First-principles data

## hexagonal Co1 Cu2 Sn2 (P-6m2, no. 187)
PET-OMat-S (machine-learned potential) results
V/N: 16.5 Å³ per atom

## orthorhombic ordered Sc0.5Al0.5N (Pmmn, no. 59)
hybrid DFT (HSE06) results
calculated lowest direct band-gap energy E_dir: 1.992 eV

## CaPd2Sb (R-3m), on the lattice of SrPd2Sb
DFT (r2SCAN) results
calculated band-gap energy: 0.00 eV

## tetragonal Ni1 Pd1 Pt8 (P4/m, no. 83), biaxially strained by +1.6% in the (001) plane, cell otherwise fixed
HSEsol results
net spin moment: 0.55 Bohr magnetons per atom

## rhombohedral Cu1 N1 Zr2 (R-3m, no. 166)
PET-OMat-S (machine-learned potential) results
V/N: 15.5 Å³ per atom

## trigonal Li2 Se2 Sr1 (P-3m1, no. 164)
PET-OMat-S (machine-learned potential) results
ΔHf: -1.58 eV/atom

## trigonal ordered Rb0.5K0.5ZnAs (P-3m1, no. 164)
DFT-PBEsol results
elastic stiffness constant C13: 9.83 GPa
elastic stiffness constant C33: 44.33 GPa
elastic stiffness constant C44: 15.50 GPa
νH: 0.218
polycrystalline P-wave velocity: 4.029 km/s
transverse sound velocity vt of the polycrystalline aggregate: 2.419 km/s

## cubic Fe2 In1 Mn1 (Fm-3m, no. 225)
DFT-PBEsol results
remark: not the ground state
net spin moment: 1.59 Bohr magnetons per atom

## tetragonal Hf2 Ni3 Ru3 Zr4 (I4/mmm, no. 139)
DFT (LDA) results
remark: doubtful: it includes the strain energy of another functional's geometry
ΔHf: -0.47 eV/atom

## tetragonal Al5 Ni2 Ru3 (P4/mmm, no. 123)
optB88-vdW results
V/N: 13.0 Å³ per atom

## monoclinic Ga1 Nb1 O4 (C2/m, no. 12)
DFT (r2SCAN) results
remark: without LO-TO splitting
ω_max(Γ): 919 1/cm

## cubic Cl6 Cs2 Ir1 Tl1 (Fm-3m, no. 225)
MACE-MPA-0 (machine-learned potential) results
polycrystalline P-wave velocity: 2.746 km/s
transverse sound velocity vt of the polycrystalline aggregate: 1.423 km/s
Debye temperature ΘD from the average sound velocity: 147.1 K

## rhombohedral Rb1 Sc1 Te2 (R-3m, no. 166)
hybrid DFT (HSE06) results
calculated lowest direct band-gap energy E_dir: 2.281 eV

## monoclinic Li1 Nb2 O8 Ta1 (Cm, no. 8)
DFT-PBEsol results
ΔHf: -2.67 eV/atom

## HfPt2Cu (I4/mmm)
hybrid DFT (HSE06) results
Debye temperature ΘD from the average sound velocity: 300.8 K

## rhombohedral In1 Na1 S2 (R3m, no. 160)
PET-MAD-S 1.6 (machine-learned potential) results
remark: without LO-TO splitting
ω_max(Γ): 293 1/cm
experimental value: In1 Na1 S2 (rhombohedral layered, R-3m): highest zone-centre phonon 293 cm⁻¹ (film, 300 K, Raman)